Computed values

## Li2PtF6 [P42/mnm, tetragonal], +1% isotropic strain within the (001) plane
GGA-PBEsol results
remark: without LO-TO splitting
highest optical phonon frequency at Γ: 624 cm-1

## ordered Ga0.75Al0.25As [Pmm2, orthorhombic], -2% isotropic strain within the (100) plane
GGA-PBEsol results
remark: without LO-TO splitting
highest optical phonon frequency at Γ: 374 cm-1

## SnGeTe2, sheet
PET-MAD-S 1.6 (machine-learned potential) results
remark: doubtful: it relaxed to a cell whose proportions differ from the given one's by over 8%; without LO-TO splitting
highest optical phonon frequency at Γ: 184 cm-1

## TaAg3 [Pm-3m, cubic]
PET-MAD-S 1.6 (machine-learned potential) results
remark: without LO-TO splitting
highest optical phonon frequency at Γ: 157 cm-1

## Mg2ZnO3 [P-3m1, trigonal], -1% isotropic strain within the (0001) plane
LDA results
remark: without LO-TO splitting
highest optical phonon frequency at Γ: 646 cm-1

## LaInSb [I41md, tetragonal]
SevenNet-0 (machine-learned potential) results
remark: doubtful: it relaxed to a cell whose proportions differ from the given one's by over 8%; without LO-TO splitting
highest optical phonon frequency at Γ: 107 cm-1

## AlScO3 [Pm-3m, cubic]
PET-OMat-S (machine-learned potential) results
remark: without LO-TO splitting
highest optical phonon frequency at Γ: 838 cm-1

## AuFeSe2 [Amm2]
SevenNet-0 (machine-learned potential) results
remark: without LO-TO splitting
highest optical phonon frequency at Γ: 297 cm-1

## InAl2 [I4/mmm, tetragonal], P = 4 GPa
GGA-PBE results
remark: without LO-TO splitting
highest optical phonon frequency at Γ: 284 cm-1

## DyFePt4 [P-6m2, hexagonal]
PET-OMat-S (machine-learned potential) results
remark: without LO-TO splitting
highest optical phonon frequency at Γ: 229 cm-1

## HfPt3Te8 [C2/m, monoclinic]
PBE+D3(BJ) results
remark: without LO-TO splitting
highest optical phonon frequency at Γ: 173 cm-1

## SiC [R-3m, rhombohedral], [11-20] axis strained uniaxially by +0.8%
GFN1-xTB (tight binding) results
remark: without LO-TO splitting
highest optical phonon frequency at Γ: 832 cm-1
expt.: unstrained SiC (3-layer polytype, F-43m): highest zone-centre phonon = 795 cm⁻¹ (Raman)

## HfCrFe2 [P4/mmm, tetragonal]
PW91 results
remark: without LO-TO splitting
highest optical phonon frequency at Γ: 294 cm-1

## MoAg [Pm-3m, cubic]
MACE-MPA-0 (machine-learned potential) results
remark: without LO-TO splitting
highest optical phonon frequency at Γ: 175 cm-1

## W8CoNiSi2 [P422]
MACE-MPA-0 (machine-learned potential) results
remark: without LO-TO splitting
highest optical phonon frequency at Γ: 360 cm-1

## ZrSnS4, 2D sheet, uniaxial strain of +3% in the sheet plane, transverse to the shortest primitive vector, no Poisson relaxation
PET-MAD-S 1.6+D3(BJ) (machine-learned potential) results
remark: without LO-TO splitting
highest optical phonon frequency at Γ: 345 cm-1

## ordered AlAs0.5Sb0.5 [R3m, rhombohedral], +2% biaxial strain parallel to (11-20), zero out-of-plane strain
GGA-PBE results
remark: without LO-TO splitting
highest optical phonon frequency at Γ: 328 cm-1

## ordered PbGe0.5Si0.5O4 [Cmm2, orthorhombic]
r²SCAN results
remark: without LO-TO splitting
highest optical phonon frequency at Γ: 785 cm-1

## ordered CdS0.5Te0.5 [P3m1, trigonal]
GGA-PBEsol results
remark: without LO-TO splitting
highest optical phonon frequency at Γ: 258 cm-1

## WVGeSi3 [P4mm]
SevenNet-l3i5 (machine-learned potential) results
remark: without LO-TO splitting
highest optical phonon frequency at Γ: 477 cm-1

## ordered Mg0.5Hg0.5Se [R3m, rhombohedral]
GGA-PBE results
remark: without LO-TO splitting
highest optical phonon frequency at Γ: 258 cm-1

## K6ZnTe4 [P63mc]
PET-MAD-S 1.6 (machine-learned potential) results
remark: without LO-TO splitting
highest optical phonon frequency at Γ: 158 cm-1

## zinc-blende InAs [F-43m], +0.75% uniaxial strain along [111]
GGA-PBE results
remark: without LO-TO splitting
highest optical phonon frequency at Γ: 200 cm-1
expt.: unstrained InAs (zincblende, F-43m): highest zone-centre phonon = 217.4 cm⁻¹ (300 K, polarized micro-Raman)

## ordered AlAs0.75Sb0.25 [Pmm2, orthorhombic], -2.4% biaxial strain parallel to (100), zero out-of-plane strain
PET-MAD-S 1.6 (machine-learned potential) results
remark: without LO-TO splitting
highest optical phonon frequency at Γ: 391 cm-1